First-principles data

## monoclinic ZrTaSi<sub>2</sub> [P2<sub>1</sub>/m]
DFT-PBEsol results
volume per atom: 16 Å³/atom

## MoSi2-type AlAu<sub>2</sub>
AM05 results
volume per atom: 16 Å³/atom

## layered lithium cobalt oxide [R-3m], -1% biaxial strain parallel to (11-20)
DFT-PBEsol results
effective mass of electrons: 1.52 mₑ

## orthorhombic W<sub>5</sub>MoN<sub>6</sub> [Imm2]
PET-OMAD-S (machine-learned potential) results
lowest zone-center optical phonon frequency (negative if imaginary): 72.54 cm^-1

## SiO2 [Pna21]
DFT-PBE results
calculated band-gap energy: 5.6 eV
expt.: SiO2 (phase not stated): band gap = 9.0 eV (indirect)

## orthorhombic SnGe<sub>2</sub>SiO<sub>8</sub> [Pmmm], +0.75% biaxial strain parallel to (001)
DFT-PBE results
a-axis lattice constant: 2.966 Å
unit-cell edge length b: 6.415 Å
cell length c: 6.419 Å
ρ<sub>calc</sub>: 5.711 g/cm^3
mean nearest-neighbour (NN) spacing: 1.903 Å
min. O–1NN distance: 1.858 Å

## HfSTe, atomically thin sheet, in the unit cell of MoSTe
PBEsol+SOC results
average DOS within approximately ±0.2 eV of the Fermi level: 1.059 states/eV per atom

## 3R graphite (carbon), initialized in form 2 of R-3m
LDA (VWN) results
remark: doubtful: it includes the strain energy of another functional's geometry
energy difference ΔE with respect to the P63/mmc phase: -2.16 meV per atom

## trigonal Hf<sub>2</sub>TiC<sub>3</sub> [P-3m1]
DFT-PBEsol results
average DOS within approximately ±0.2 eV of the Fermi level: 0.148 states/eV per atom

## B2 VFe, -1% biaxial strain parallel to (001)
PET-OMat-S (machine-learned potential) results
volume per atom: 12 Å³/atom
expt.: unstrained VFe (Pm-3m): volume = 12.32 Å³/atom (diffraction)

## δ2-molybdenum mononitride, at a pressure of 10 GPa
PET-OMat-S (machine-learned potential) results
lowest zone-center optical phonon frequency (negative if imaginary): 164.9 cm^-1

## cubic tin diselenide [Pa-3]
DFT-PBE results
remark: doubtful: the cell is unstable against strain in DFT
c<sub>11</sub>: 39.93 GPa
c<sub>12</sub>: 49.72 GPa
c<sub>44</sub>: 15.84 GPa
G<sub>Hill</sub>: 3.85 GPa
E<sub>Hill</sub>: 11.15 GPa
Poisson's ratio (Voigt–Reuss–Hill average): 0.447

## orthorhombic GdCu<sub>5</sub>In [Pnma]
PBE+U results
net magnetic moment μ: 1.1 μB/atom

## Au1 Na2 Nb1 O4 [#187]
DFT-PBE results
volume per atom: 15 Å³/atom

## orthorhombic KTlAl<sub>2</sub>F<sub>8</sub> [Cmmm], +1% biaxial strain parallel to (001)
DFT-PBEsol results
calculated band-gap energy: 5.0 eV

## monoclinic YSc<sub>4</sub>N<sub>5</sub> [C2/m], +2% biaxial strain parallel to (001)
DFT-PBEsol results
strain energy per atom: 12.06 meV per atom
half-trace of the in-plane stress tensor (compression negative): 8.120 GPa

## SiC7 [P-43m]
MEAM (force field) results
remark: without LO-TO splitting
highest phonon wavenumber at q = 0 (without LO–TO splitting): 1151 cm^-1

## orthorhombic ordered Si<sub>0.5</sub>Ge<sub>0.5</sub>C<sub>7</sub> [Imm2], +0.75% biaxial strain parallel to (100)
GFN1-xTB (tight binding) results
calculated E<sub>g</sub>^dir: 2.772 eV

## orthorhombic tantalum pentoxide [Pmmn], +1% biaxial strain parallel to (100)
DFT-PBEsol results
strain energy per atom: 3.027 meV per atom
half-trace of the in-plane stress tensor (compression negative): 3.638 GPa

## SbO [Pm-3m]
DFT-PBEsol results
volume per atom: 16 Å³/atom

## cubic AuAg<sub>2</sub>Sn [Fm-3m], in the unit cell of LiAg<sub>2</sub>Sn
PET-MAD-S 1.6 (machine-learned potential) results
c<sub>11</sub>: 100.7 GPa
c<sub>12</sub>: 120.1 GPa
c<sub>44</sub>: 46.79 GPa

## Y2Sc2AlN5 [Cm], -1.2% uniaxial strain along [100]
DFT-PBEsol results
reciprocal of the direction-averaged inverse hole effective mass: 0.525 mₑ
strain energy per atom: 1.827 meV per atom
stress along the uniaxial loading direction (positive for tension): -3.956 GPa

## cubic CuPbH<sub>3</sub> [Pm-3m]
DFT-PBE results
average DOS within approximately ±0.2 eV of the Fermi level: 0.207 states/eV per atom

## orthorhombic OsMnO<sub>4</sub> [Cmmm]
rSCAN results
remark: doubtful
net magnetic moment μ: 0.3 μB/atom

## TiTe2, sheet
WC results
average DOS within approximately ±0.2 eV of the Fermi level: 0.482 states/eV per atom

## Cr5B3 [I4/mcm], -2.4% uniaxial strain along [001]
DFT-PBEsol results
average DOS within approximately ±0.4 eV of the Fermi level: 0.758 states/eV per atom

## trigonal Ge<sub>2</sub>SbGaTe<sub>5</sub> [P3m1], +1.5% biaxial (0001) strain at constant perpendicular cell length
rev-vdW-DF2 results
mean nearest-neighbour (NN) spacing: 2.948 Å
min. Sb–1NN distance: 3.018 Å
maximum distance from Sb to its first-shell neighbors: 3.204 Å

## orthorhombic InCuOTe [Pmm2]
DFT-PBE results
average DOS within approximately ±0.2 eV of the Fermi level: 0.341 states/eV per atom
average electron speed at the Fermi level: 3.938 10⁵ m/s

## MnMoN2 [P-6m2], at 3 GPa
DFT (r2SCAN) results
average DOS within approximately ±0.4 eV of the Fermi level: 0.239 states/eV per atom
largest on-site spin moment: 3.994 μB

## orthorhombic RbNa<sub>5</sub>S<sub>6</sub> [Amm2]
DFT (LDA) results
a-axis lattice constant: 5.217 Å
unit-cell edge length b: 13.31 Å
cell length c: 7.815 Å
ρ<sub>calc</sub>: 2.403 g/cm^3
mean nearest-neighbour (NN) spacing: 2.487 Å
min. S–1NN distance: 2.116 Å

## cubic NiCu<sub>2</sub>Al [F-43m], at a pressure of 6 GPa
EAM (force field) results
remark: without LO-TO splitting
highest phonon wavenumber at q = 0 (without LO–TO splitting): 307 cm^-1

## Heusler MnRu<sub>2</sub>Si, +3% biaxial (001) strain at constant perpendicular cell length
DFT-PBEsol results
mean nearest-neighbour (NN) spacing: 2.583 Å
min. Si–1NN distance: 2.583 Å
maximum distance from Si to its first-shell neighbors: 2.583 Å